Calculated properties

Task: estimate the GGA-PBE result for PtSi4Ti3 (Pm, monoclinic) (+1.5% biaxial strain in the (010) plane).
Answer: D(E) averaged from about 0.2 eV below to about 0.2 eV above EF 0.651 states/eV per atom, ΔE vs. the undeformed cell 4.106 meV atom⁻¹ and average in-plane stress (σxx + σyy)/2 (tensile > 0) 2.998 GPa

Q: What does HSE give for InN4Sc2Y (P4mm, tetragonal) (at 2.5 GPa)?
A: The calculated smallest direct gap is 1.439 eV.

Task: estimate the PET-OMat-S (machine-learned potential) result for Pt2Bi3 (P63/mmc).
Answer: bulk elastic modulus 89 GPa

Task: estimate the RPBE+D3 result for SnGeSi2O8 (Cmmm).
Answer: calculated energy gap 2.24 eV

Q: What does CHGNet 0.3.0 (machine-learned potential) give for tetragonal MoO2?
A: The V/N is 12.2 Å³/atom.
In experiments on it, the volume is 11.02 Å³/atom (diffraction).

Q: What does GGA-PBEsol give for Co3Fe4Ni (P4/mmm, tetragonal)?
A: The total magnetic moment per atom is 2.12 μB per atom.

Task: estimate the PBE+U result for Ag2GeNiO4 (Pc, monoclinic).
Answer: a-axis length 5.869 Å, lattice constant b 5.511 Å, lattice parameter c 8.919 Å and interaxial angle β in the conventional cell 128.5 deg

Q: What does PET-OMat-S (machine-learned potential) give for H6LaO6Y (P-6, hexagonal) (+1.2% biaxial strain in the (0001) plane)?
A: The V/N is 9.8 Å³/atom.

Task: estimate the AM05 result for HfO4Ti (P-4m2, tetragonal).
Answer: E_f -3.26 eV per atom
In experiments on HfO4Ti (orthorhombic alpha-PbO2 type, disordered, Pbcn), the formation enthalpy is -2034 kJ/mol (powder, 298 K, oxide-melt solution calorimetry with tabulated oxide enthalpies).

Task: estimate the GGA-PBEsol result for I6Na2PbSn (P4/mmm, tetragonal).
Answer: electron band mass 0.10 mₑ

Task: estimate the PET-OMat-S (machine-learned potential) result for VW (Cmmm, orthorhombic).
Answer: V/N 14.8 Å³/atom

Task: estimate the EAM (force field) result for A15 Zr3Au (Pm-3n).
Answer: V/N 23.0 Å³/atom
Experimentally, it has a volume of 20.64 Å³/atom (diffraction).